DFT results

At the r2SCAN+rVV10 level, trigonal VWS2Te2 (P3m1) shows a lowest zone-centre optic mode frequency (negative when imaginary) of 22.81 1/cm.
According to PET-MAD-S 1.6 (machine-learned potential), rhombohedral RuCuAl4 (R-3m) has a stiffness matrix element C44 of 39.07 GPa, a ν_VRH of 0.333, a longitudinal wave speed c_L in a polycrystal of 6.080 km/s, a shear sound speed (polycrystalline) of 3.045 km/s and a Debye temperature from elastic constants of 400.6 K.
At the HSEsol level, orthorhombic ordered CuSn0.5Si0.5O3 (Pmm2) (using the Cu2SnGeO6 cell parameters) shows a net spin moment of 0.20 μ_B/atom.
At the r2SCAN+D3(BJ) level, trigonal HfPt2Se5Te (P3m1) (-2.4% biaxial strain parallel to (0001), zero out-of-plane strain) shows a mean NN distance of 2.568 Å, a minimum distance from Hf to its nearest neighbors of 2.648 Å and a distance from Hf to its farthest first-shell neighbor of 2.654 Å.
According to HSE06, triclinic TlHGeF6 (P1) (using the TlHSnF6 cell parameters) has a calculated energy gap of 6.41 eV.
At the PBEsol level, orthorhombic Sc2Pd2LiAu (Amm2) shows a density of states within about 0.2 eV of the Fermi energy of 0.656 states/eV per atom, a Voigt–Reuss–Hill shear modulus of 33.09 GPa, an isotropic Young's modulus in the Voigt–Reuss–Hill (VRH) scheme of 89.94 GPa, a ν_VRH of 0.359, a longitudinal wave speed c_L in a polycrystal of 4.244 km/s and a shear sound speed (polycrystalline) of 1.990 km/s.
According to PBEsol, tetragonal W5NbAl2 (P-4m2) has a stiffness matrix element C33 of 483.3 GPa, a stiffness matrix element C44 of 118.5 GPa, a ν_VRH of 0.264, a longitudinal wave speed c_L in a polycrystal of 5.546 km/s, a shear sound speed (polycrystalline) of 3.141 km/s and a Debye temperature from elastic constants of 417.6 K.
At the HISS level, trigonal NaInSe2 (P-3m1) ((0001) biaxial strain, ε = -1%) shows a calculated lowest direct bandgap of 2.516 eV.
According to HSE12, MoPt2-type VNi2 has a cell volume per atom of 10.9 Å³ per atom. When it is measured, the volume is 11.57 Å³/atom (diffraction).
According to PET-MAD-S 1.6 (machine-learned potential), trigonal KSnGaF6 (P312) has a lowest zone-centre optic mode frequency (negative when imaginary) of -80.85 1/cm.
According to r2SCAN+SOC, Zr4PdPt (P4/mmm) has a cell volume per atom of 20.0 Å³ per atom.
At the r2SCAN+D3(BJ) level, rhombohedral zirconium(IV) sulfide (R-3m) ((0001) biaxial strain, ε = -3%) shows a unit-cell edge length a of 3.564 Å, a cell parameter along the c axis of 18.18 Å, a mass density of 3.870 g/cc, a mean NN distance of 2.540 Å, a minimum distance from S to its nearest neighbors of 2.540 Å and a distance from S to its farthest first-shell neighbor of 2.540 Å. Experimentally, unstrained ZrS2 (P-3m1) has a density of 3.82 g/cm³ (pycnometry).